Cs2LiGaH4F2 [C2/m, no. 12], +1% uniaxial strain along [001] by HSE06@PBE -> calculated energy band gap 3.53 eV
InGa3N3Sb [P3m1, no. 156], +2% biaxial strain in the (0001) plane by rev-vdW-DF2 -> calculated energy band gap 0.00 eV
ordered In0.75Ga0.25P [Amm2, no. 38], C2 order by HSEsol -> calculated energy band gap 1.36 eV; vs lab value: In0.75Ga0.25P (P63mc): band gap = 1.6 eV (nanostructure, 10 K, photoluminescence assigned to band-to-band emission)
AlB3As4 [P-43m] by DFT (PBEsol) -> calculated energy band gap 0.79 eV
InP, -1% biaxial strain in the (001) plane by GW (G0W0@LDA) -> calculated energy band gap 1.29 eV; vs lab value: unstrained InP (F-43m): band gap = 1.35 eV (300 K)
LiAgTa2O6 [R3, no. 146], -3% biaxial strain in the (0001) plane by mBJ -> calculated energy band gap 2.65 eV
rutile GeO2 by r2SCAN meta-GGA -> calculated energy band gap 2.40 eV; vs lab value: band gap = 4.68 eV (rutile, 10 K, optical absorption)
hexagonal Mg2Ni [P6222], +1.5% biaxial strain in the (10-10) plane by SCAN -> calculated energy band gap 0.00 eV
Re2Si [P63/mmc, no. 194], on the lattice of Fe2Si by r2SCAN meta-GGA -> calculated energy band gap 0.00 eV
ordered GeS0.25Se0.5Te0.25 [Pm, no. 6] by r2SCAN meta-GGA -> calculated energy band gap 0.74 eV
ordered Mg0.25Cd0.25Zn0.5O [Amm2, no. 38], +2% uniaxial strain along [100] by DFT (PBE) -> calculated energy band gap 0.77 eV
hexagonal WSi2 [P6222] by HSE06 hybrid DFT -> calculated energy band gap 0.49 eV; vs lab value: WSi2 (hexagonal, P6222): band gap = 0.4 eV (film, thermal gap from intrinsic region above 800 K, metastable phase, sheet resistivity vs temperature)
FeCo4 [C2/m, no. 12], +1% uniaxial strain along [100] by DFT (PBEsol) -> calculated energy band gap 0.00 eV
hexagonal close-packed Zr, at 8 GPa by DFT (PBEsol) -> calculated energy band gap 0.00 eV; vs lab value: Zr (P63/mmc) at ambient pressure: band gap = 0 eV (a metal, no gap)
ordered Hf0.5Zr0.25Ti0.25Si [Pm, no. 6] by DFT-LDA -> calculated energy band gap 0.00 eV
Ge3Si [P-6m2], -3% uniaxial strain along [0001] by TPSS (remark: doubtful: the gap is so narrow that the bands may be crossed or inverted) -> calculated energy band gap 0.06 eV
ordered FeHf0.5Ti0.5O3 [R3, no. 146], at 4.5 GPa by PBE+U -> calculated energy band gap 0.75 eV
ordered Ga0.4Al0.6Sb0.4As0.6 [Cm, no. 8] by HSE06@PBE -> calculated energy band gap 1.08 eV
PbSnO3 [P4mm, no. 99] by HSEsol -> calculated energy band gap 2.57 eV; vs lab value: PbSnO3 (Fd-3m): band gap = 2.8 eV (powder, UV-vis diffuse reflectance)
ordered Zr0.2Hf0.8N [R-3m, no. 166] by AM05 -> calculated energy band gap 0.00 eV
Na2HPO4 [P21, no. 4], +1% uniaxial strain along [010], other dimensions held by r2SCAN meta-GGA -> calculated energy band gap 5.68 eV
Hf2ZrTiO8 [Cmmm], +2.4% biaxial strain in the (010) plane by DFT (PBEsol) -> calculated energy band gap 2.46 eV
ordered In0.5Al0.5P0.5As0.5 [Pmm2, no. 25], +0.5% uniaxial strain along [001] by HSE06@PBE -> calculated energy band gap 1.77 eV
HfSnO4 [R-3m, no. 166] by vdW-DF-cx -> calculated energy band gap 2.38 eV
Ti2CSn MAX phase, +2.25% shear strain between [11-20] and [1-100] by r2SCAN meta-GGA -> calculated energy band gap 0.00 eV
ordered Ge1.5Si1.5N4 [Imm2, no. 44] by r2SCAN meta-GGA -> calculated energy band gap 2.69 eV
B2AsSb [R3m, no. 160] by r2SCAN meta-GGA -> calculated energy band gap 0.82 eV
Ag4PdCuSn2 [Pm, no. 6], +0.75% biaxial strain in the (001) plane by DFT (PBEsol) -> calculated energy band gap 0.00 eV
Bi2ScLuO6 [P3m1, no. 156] by vdW-DF2 -> calculated energy band gap 1.40 eV
ordered CuS0.5Se0.5 [P3m1, no. 156], +1.5% biaxial strain in the (0001) plane, other dimensions held by DFT-LDA -> calculated energy band gap 0.00 eV
ordered Zr0.25Ti0.75O2 [Pm, no. 6], +2% uniaxial strain along [100] by SCAN -> calculated energy band gap 3.23 eV
Zn2GaSi [Fm-3m] by r2SCAN meta-GGA -> calculated energy band gap 0.00 eV